According to HSEsol, chalcopyrite LiInTe<sub>2</sub> (No. 122) has a calculated energy gap of 2.30 eV. In experiments on it, the band gap is 1.5 eV (tetragonal, direct).
At the r2SCAN+rVV10 level, monoclinic AgFeSe<sub>2</sub> (No. 7) shows a calculated energy gap of 0.00 eV. When AgFeSe2 (phase not stated) is measured, the band gap is 0.23 eV.
At the r2SCAN+rVV10 level, monoclinic MnVO<sub>3</sub> (No. 9) shows a calculated energy gap of 0.31 eV.
At the HSE06 level, hexagonal SnSe (No. 186) shows a calculated energy gap of 0.00 eV. Experiment gives SnSe (Pnma) a band gap of 0.9 eV (indirect).
At the PBE level, orthorhombic NaTi<sub>2</sub>Cl<sub>6</sub> (No. 43) shows a calculated energy gap of 0.00 eV.
At the HSE06 level, rhombohedral LiTaF<sub>6</sub> (No. 148) shows a calculated energy gap of 8.66 eV.
According to r2SCAN, orthorhombic VPtB (No. 63) has a calculated energy gap of 0.00 eV.
According to HSE06, hexagonal TlPrHgTe<sub>3</sub> (No. 186) (remark: 4f levels left out) has a calculated energy gap of 1.08 eV.
According to PBE, orthorhombic AlSiB<sub>6</sub> (No. 65) has a calculated energy gap of 0.00 eV.
At the HSE06 level, orthorhombic Mg(OH)<sub>2</sub> (No. 31) shows a calculated energy gap of 5.87 eV.
According to GW (G₀W₀@r2SCAN), tetragonal BaSrO<sub>2</sub> (No. 123) (start: r²SCAN) has a calculated energy gap of 3.75 eV.
According to an optimally tuned hybrid with spin-orbit coupling, tetragonal LiTlZn<sub>2</sub>Te<sub>4</sub> (No. 121) has a calculated energy gap of 1.40 eV.
According to HSE06, rhombohedral Sr<sub>2</sub>BN<sub>2</sub>Cl (No. 166) has a calculated energy gap of 3.62 eV.
According to HSE06, tetragonal CsNa<sub>2</sub>TaSe<sub>4</sub> (No. 121) has a calculated energy gap of 2.90 eV.
At the HSE06 level, rhombohedral Ba<sub>2</sub>NCl (No. 166) shows a calculated energy gap of 1.94 eV.
At the r2SCAN+rVV10 level, trigonal LiNbSe<sub>2</sub> (No. 157) shows a calculated energy gap of 0.69 eV.
According to HSE06, layered antiperovskite Li<sub>7</sub>O<sub>2</sub>Br<sub>3</sub> (No. 139) has a calculated energy gap of 5.93 eV.
At the DD-r2SCANH with spin-orbit coupling level, trigonal Li<sub>2</sub>Pd<sub>3</sub>O<sub>7</sub> (No. 143) shows a calculated energy gap of 2.98 eV.
According to r2SCAN, tetragonal Sr<sub>2</sub>RhO<sub>4</sub> (No. 139) has a calculated energy gap of 0.00 eV.
According to HSE06, K2Ge2O5 (R3) has a calculated energy gap of 4.72 eV.
According to HSE06, monoclinic Ba<sub>4</sub>Lu<sub>2</sub>Hf<sub>4</sub>O<sub>15</sub> (No. 4) has a calculated energy gap of 5.06 eV.
At the HSE06 level, tetragonal BaF<sub>2</sub> (No. 129) shows a calculated energy gap of 8.42 eV. Experimentally, BaF2 (Fm-3m) has a band gap of 10.5 eV.
At the HSE06 level, tetragonal BaFe<sub>2</sub>Se<sub>4</sub> (No. 87) shows a calculated energy gap of 1.99 eV.
According to r2SCAN, cubic BiMn<sub>6</sub>O<sub>8</sub>(PO<sub>4</sub>) (No. 216) has a calculated energy gap of 0.00 eV.